Calculated properties

- scheelite-type CaMoO<sub>4</sub> [I4<sub>1</sub>/a]: DFT (PBEsol) (remark: without LO-TO splitting) maximum zone-center phonon frequency (no LO-TO splitting) 879 cm^-1 [lab value: highest zone-centre phonon 877 cm⁻¹ (Raman spectroscopy)]